Calculated properties

BaRhSn [P21/c] by r2SCAN => cell volume per atom 29.3 A^3/atom
Cr2Nb2C3 [Cmcm] by r2SCAN => cell volume per atom 10.8 A^3/atom
GaY3N [Pm-3m] by r2SCAN => cell volume per atom 21.2 A^3/atom
Li2In2SiS6 [Cc] by r2SCAN+rVV10 => cell volume per atom 21.8 A^3/atom [experiment: volume = 21.87 Å³/atom (296 K, diffraction)]
Ga2InP3 [Imm2] by r2SCAN+rVV10 => cell volume per atom 21.8 A^3/atom
MgTiN2 [R-3m] by HSEsol => cell volume per atom 9.5 A^3/atom
GeAs4Se4 [P-3m1] by r2SCAN+D4 => cell volume per atom 22.9 A^3/atom
In2Si2O7 (indium disilicate) [P21/c] by r2SCAN => cell volume per atom 11.9 A^3/atom [experiment: In2Si2O7 (C2/m): volume = 11.89 Å³/atom (300 K, diffraction)]
TaGaSrO5 [C2/c] by r2SCANh => cell volume per atom 13.6 A^3/atom
ordered AgBTe0.5S1.5 [C2] by r2SCAN => cell volume per atom 17.8 A^3/atom
In3Sc7 [Immm] by PBEsol => cell volume per atom 22.4 A^3/atom
Pd3Sm2Si5 [Ibam] by r2SCAN => cell volume per atom 17.2 A^3/atom
PdBa3NaO6 [R-3c] by r2SCAN => cell volume per atom 15.9 A^3/atom
CdTl2GeS4 [I-42m] by HSE06 => cell volume per atom 25.6 A^3/atom
V2Ag3O8 [P-1] by r2SCAN+U => cell volume per atom 13.4 A^3/atom
In2ZnSe2S2 [P-42m] by r2SCAN+rVV10 => cell volume per atom 25.3 A^3/atom
CuZr2Sb3 [P-4m2] by r2SCAN => cell volume per atom 22.2 A^3/atom [experiment: volume = 22.51 Å³/atom (diffraction)]
Y2Ni2Sn [Immm] by PBEsol => cell volume per atom 19.3 A^3/atom
ZrTe3 (zirconium tritelluride) [P21/m] by r2SCAN+rVV10 => cell volume per atom 29.5 A^3/atom [experiment: volume = 28.95 Å³/atom (293 K, diffraction)]
MgCd7Te8 [F-43m] by HSEsol => cell volume per atom 34.0 A^3/atom
Sc2TeS2 [Immm] by r2SCAN+rVV10 => cell volume per atom 24.8 A^3/atom
Ga2Ba2O5 [Pbca] by HSE06 => cell volume per atom 16.0 A^3/atom
BaTl2Te2 [P-3m1] by r2SCAN+rVV10 => cell volume per atom 40.1 A^3/atom
Ge2N3H [Cmc21] by r2SCAN => cell volume per atom 11.6 A^3/atom
LaAgSi2 [Cmcm] by r2SCAN => cell volume per atom 20.5 A^3/atom
Bi2TlTe [P4/mmm] by r2SCAN+rVV10 => cell volume per atom 33.0 A^3/atom
InCuSeS [I212121] by r2SCAN+rVV10 => cell volume per atom 22.5 A^3/atom
NbCu2AgSe4 [P-42m] by r2SCAN => cell volume per atom 24.8 A^3/atom
SrMg2P2 [P-3m1] by r2SCAN+rVV10 => cell volume per atom 23.0 A^3/atom
Sr4Na2N [I41/amd] by r2SCAN => cell volume per atom 37.3 A^3/atom
La3Cu3Bi4 [I-43d] by HSE06 => cell volume per atom 25.6 A^3/atom
ordered ZnTe0.5S0.5 [I-42d] by r2SCAN => cell volume per atom 23.7 A^3/atom